DFT results

compound & space group & system & functional & remark & net moment [μB per atom] & experiment \\
\hline
FrOsF6 & R-3m & - & r²SCANh & - & 0.38 & - \\
Co-Cu-Ag compound CoCuAg8 & Cmmm & on the lattice of CoCuPt8 & r²SCAN+rVV10 & - & 0.19 & - \\
NiTa2O6 (nickel tantalum oxide) & C2/m & - & vdW-DF & - & 0.22 & - \\
Ba2LaRuO6 (barium lanthanum ruthenium oxide) & P-1 & +1% biaxial strain in the (100) plane, other dimensions held & vdW-DF-C09 & not the ground state & 0.30 & - \\
CrNiP (chromium nickel phosphide) & P-62m & - & DFT (r2SCAN) & - & 1.01 & CrNiP (Pnma): net moment 0.272 μB/atom (with 9.7% by weight of a second CrNiP phase, at 4.2 K, from an Arrott plot of magnetisation, on a polycrystal) \\
L21 GdPd2In & - & -1% biaxial strain in the (001) plane & DFT-PBEsol & - & 1.79 & - \\
Mn-Fe-Ni compound MnFe2Ni3 & P2/m & - & TASK & - & 1.89 & - \\
Mn6Zn2CN & Fm-3m & - & HISS & - & 2.31 & - \\
Re-Fe-Pt compound ReFePt & P3m1 & - & WC & not the ground state & 0.45 & - \\
MnCdSe2 (manganese cadmium selenide) & R-3m & - & optPBE-vdW & - & 0.73 & - \\
Ba-La-Mn compound BaLa2Mn & R3m & - & DFT (LDA) & doubtful: it relaxed to a cell whose proportions differ from the given one's by over 8% & 0.00 & - \\
ZrCo2P2 (zirconium cobalt phosphide) & I4/mmm & - & DFT-PBEsol & - & 0.19 & - \\
La6IrO12 & R-3 & +2.4% uniaxial strain along [0001] & DFT (r2SCAN) & - & 0.16 & - \\
Cs2NaFeCl6 double perovskite & Fm-3m & +1.5% shear strain between [001] and [110] & B1WC & - & 0.50 & - \\
FeCuN (iron copper nitride) & P4/nmm & - & BEEF-vdW & - & 0.72 & - \\
VPt2Se4Te2 & C2/m & - & hybrid DFT (HSE06) & - & 0.20 & - \\